PbO (P6<sub>3</sub>/mmc), at the lattice parameters of BaO by HSE06 hybrid DFT → calculated E<sub>g</sub> 0.39 eV; vs experimental value: unstrained PbO (tetragonal alpha-PbO (litharge), P4/nmm): band gap = 1.8 eV (single crystal, reflectivity)
Fe<sub>2</sub>O<sub>5</sub> (C2/m), at the lattice parameters of Ru<sub>2</sub>O<sub>5</sub> by r2SCAN meta-GGA (remark: without LO-TO splitting) → highest optical phonon frequency at Γ 656 cm^-1
Ba2Zn2AsSbF2 (P4mm), -1.5% uniaxial strain along [100] by DFT (PBEsol) → calculated E<sub>g</sub> 0.00 eV
Zn2MgO3 (P-3m1) by DFT (PBEsol) → volume 9.6 Å³ per atom
SrB<sub>2</sub>PtO<sub>6</sub> (R-3), pressure: 4 GPa by HSE06 hybrid DFT → calculated E<sub>g</sub> 4.11 eV
ordered Ta<sub>0.8</sub>Nb<sub>0.2</sub> (R-3m) by r2SCAN meta-GGA → calculated E<sub>g</sub> 0.00 eV
SnI2 (P3m1), +3.38% shear strain between [0001] and [1-100] by r²SCAN+rVV10 → calculated direct band gap 1.968 eV; vs experimental value: SnI2 (layered 2H-PbI2 type (1T) monolayer, P-3m1): band gap = 2.94 eV (monolayer, film, scanning tunnelling spectroscopy)
CdZrZn<sub>2</sub> (P4/mmm), at the lattice parameters of MgZrZn<sub>2</sub> by SOGGA → DOS within ~0.2 eV of E<sub>F</sub> 0.427 states/eV per atom, mean magnitude of the group velocity on the Fermi surface 6.194 10⁵ m/s
Hg3ZnSe2STe (Cm) by Stillinger-Weber (force field) → Hill shear modulus 21.20 GPa, modulus of elasticity (Hill average) 56.63 GPa, maximum zone-centre phonon frequency ω<sub>max</sub> of the modelled cell 385.2 cm^-1, Hg<sub>3</sub>ZnS<sub>3</sub>Te–Hg<sub>3</sub>ZnSe<sub>3</sub>Te mixing energy (R3m endmembers as reference) 1.361 meV atom⁻¹, Hill-averaged Poisson ratio 0.336, polycrystalline longitudinal sound velocity 3.382 km s⁻¹
AgCuCdSiTe<sub>4</sub> (I-4) by mBEEF → conduction-band effective mass 0.09 m₀
Nb<sub>3</sub>Sb (Pm-3n), +1.2% isotropic strain within the (110) plane by r2SCAN meta-GGA → ρ(300 K) 74.0 micro-ohm cm; vs experimental value: unstrained Nb3Sb (Pm-3n): resistivity = 72 μΩ cm (single crystal, 300 K, four-probe ac)
stannite Cu<sub>2</sub>CdSnSe<sub>4</sub> by HSE06 hybrid DFT → calculated E<sub>g</sub> 0.63 eV; vs experimental value: band gap = 0.96 eV
GeSi3 (P2/m), -0.5% biaxial strain in the (010) plane by r²SCAN+rVV10 → strain energy 0.704 meV atom⁻¹, average of the two in-plane principal stresses (tension taken as positive) -1.099 GPa
Sr<sub>4</sub>GeS<sub>5</sub> (I4), pressure: 2 GPa by DFT (PBEsol) → wavenumber of the lowest-lying optical phonon at the Brillouin zone centre (negative if imaginary) 58.80 cm^-1, mean clamped-ion dielectric constant 6.032, static refractive index n(0) averaged over directions 2.456, birefringence n<sub>∥</sub> − n<sub>⊥</sub> relative to the optic axis -0.030
NaCuC2 (P4/mmm) by PET-MAD-S 1.6 (machine-learned potential) → volume 17.0 Å³ per atom
La2Au4Zn2GaSn (C222) by AM05 → DOS within ~0.4 eV of E<sub>F</sub> 0.555 states/eV per atom
VGa (Cmcm), at the lattice parameters of TaGa by r2SCAN meta-GGA → mean nearest-neighbor separation 2.525 Å, average V-site bond length (11 nearest neighbors) 2.880 Å
NaGaSe<sub>2</sub>O<sub>8</sub> (C2/m) by DFT (PBEsol) → formation enthalpy -1.13 eV per atom
ordered Sc<sub>0.5</sub>Al<sub>0.5</sub>N (Pmmm) by PET-OMAD-S (machine-learned potential) → bulk modulus 222 GPa
Y<sub>2</sub>ZnIn (P4/mmm) by DFT (PBEsol) → volume 23.6 Å³ per atom
NaBaSF (P4/nmm), +3.6% strain along [001], no Poisson relaxation by DFT (PBEsol) → strain energy 5.307 meV atom⁻¹, uniaxial tensile stress (negative in compression) 2.138 GPa
CuGeSbTe (R3m) by WC → DOS within ~0.2 eV of E<sub>F</sub> 0.218 states/eV per atom, mean magnitude of the group velocity on the Fermi surface 5.052 10⁵ m/s
MgCdSSe (P6<sub>3</sub>mc) by DFT-LDA → conduction-band effective mass 0.13 m₀
In<sub>4</sub>NPAs<sub>2</sub> (P3m1) by DFT (PBEsol) → bulk modulus 66 GPa